Simulation summary

tin silicide (Sn₇Si) (space group P-43m) | PBEsol | a-axis length: 6.390 Å
intermetallic NiAgCu₂ (space group P4mm), (110)-oriented surface, 7.6 Å film | PBEsol | density of states N(E) averaged over approximately E_F ± 0.2 eV: 0.646 states/eV per atom
niobium antimonide (NbSb₂) (space group C2/m), (010)-oriented surface, 7.2 Å film | r²SCAN | work function: 4.49 eV
Ir3Co8Ni3 (space group P3m1), Fe substituting for Co (site 2 of 8), 4.17% Fe | PBE | a-axis length: 2.605 Å | c lattice constant: 28.59 Å | mean dopant–neighbour distance over the 12 closest atoms: 2.543 Å | per-atom volume change ΔV/V_0: 0.062 %
cobalt iodide (CoI₂) (space group P-3m1) | LDA (remark: doubtful: it includes the strain energy of another functional's geometry) | ΔH_f: -0.35 eV per atom; vs measured: formation enthalpy = -89 kJ/mol, or -0.307 eV/atom (CdI2 type)
silver gallium oxide (AgGaO₂) (space group P3m1), (11-20)-oriented surface, 7.8 Å film | PBE | calculated electronic band gap: 0.87 eV; vs measured: bulk AgGaO2 (3-layer polytype, R-3m): band gap = 2.5 eV (powder, diffuse reflectance)
Ca₂Si₂P₃Br₃ (space group Cm) | PBEsol | density: 3.162 g/cm³ | average nearest-neighbor distance ⟨d_NN⟩: 2.476 Å | a-axis length: 17.26 Å | lattice constant b: 3.960 Å | c lattice constant: 7.251 Å | cell angle beta (conventional cell): 96.33 degrees
Ti₇CN₆ (space group R-3m) | optB86b-vdW (remark: doubtful: it includes the strain energy of another functional's geometry) | ΔH_f: -1.82 eV per atom